DFT results

When CdZn3Te4 (R3m) is calculated with r²SCAN, the theoretical band gap is 1.40 eV.
We ran HSE12s on CrMoO8Sm2 (No. 119) and found that its theoretical band gap is 0.00 eV.
We ran v2-sregTM on Ba2O6TaZr (No. 225) and found that its theoretical band gap is 0.00 eV.
We ran HSE on the (010) surface plane of CdRb2S4Zn2 (No. 12) (5.8 Å film) and found that its theoretical band gap is 1.40 eV.
When AuCuLu2 (No. 26) is calculated with HSE, the theoretical band gap is 0.00 eV.
When the (11-20) surface plane of Ba2BiCaO6 (No. 148) (6.1 Å film) is calculated with r2SCAN+D3(BJ), the theoretical band gap is 0.00 eV.
We ran HSE on LaCuO3 (Pbcm) and found that its theoretical band gap is 2.43 eV.
When CsCl-type FH4N is calculated with DD-r2SCANH, the theoretical band gap is 11.52 eV.
We ran r2SCAN+SOC on the (110) surface of Mg3Sc4Ru (P4/mmm) (11.4 Å film) and found that its theoretical band gap is 0.00 eV.
When the (11-20) surface plane of As3BGa4Sb2 (No. 160) (8.0 Å film) is calculated with HSE, the theoretical band gap is 1.11 eV.
When a (110) film of Ru3Ir2NiAl2 (about 8 Å thick (on the ordered crystal's own axes), with Ga for the outermost Al) is calculated with HSE, the theoretical band gap is 0.00 eV.
We ran HSE06+D3 on a nanosheet of AsCoO4 (No. 12) (1 layer) and found that its theoretical band gap is 4.39 eV.
We ran SCAN on AcOH (F-43m) and found that its theoretical band gap is 4.05 eV.
We ran HSE on a (100)-oriented film of C5Ta3V2 (about 9 Å thick ({211} on the underlying cubic axes), with Hf for the outermost Ta) and found that its theoretical band gap is 0.00 eV.
When O3ScY (No. 148) is calculated with HSE, the theoretical band gap is 6.23 eV. In experiments on O3ScY (phase not stated), the band gap is 5.8 eV (film, co-sputtered on Ge).
We ran GGA-PBEsol on CoCu3NiRuW2 (No. 12) and found that its theoretical band gap is 0.00 eV.
We ran HSE on the (11-20) surface plane of Ir2NiRu3 (No. 156) (8.1 Å film) and found that its theoretical band gap is 0.00 eV.
When the (100) surface plane of Ga2LaZr2 (No. 139) (4.3 Å film) is calculated with AM05, the theoretical band gap is 0.00 eV.
We ran GGA-PBEsol on a (110)-oriented film of Ni5V (about 9 Å thick ({311} on the underlying cubic axes)) and found that its theoretical band gap is 0.00 eV.
We ran r²SCAN on the (110) surface plane of double perovskite Ba2CdO6Te (11.8 Å film) and found that its theoretical band gap is 1.46 eV. As measured, bulk Ba2CdO6Te (I4/m) has a band gap of 3.3 eV (powder, diffuse reflectance).
When the (11-20) surface of ScInAl (P-6m2) (13.9 Å film) is calculated with DFT-LDA, the theoretical band gap is 0.00 eV.
We ran HSE12s on the (100) surface of Ag2TeS (Cmc21) (4.4 Å film) and found that its theoretical band gap is 2.01 eV.
We ran SCAN+rVV10 on the (100) surface plane of O3TiW (No. 12) (15.6 Å film) and found that its theoretical band gap is 0.00 eV.
We ran HSEsol on MoRuV (No. 129) and found that its theoretical band gap is 0.00 eV.